Computed values

orthorhombic strontium gallium telluride (SrGa2Te4) in Cccm, orthorhombic | hybrid DFT (HSE06) | calculated E_g (direct): 1.24 eV [observed: SrGa2Te4 (I4/mcm): band gap = 0.93 eV (powder, 295 K, diffuse reflectance)]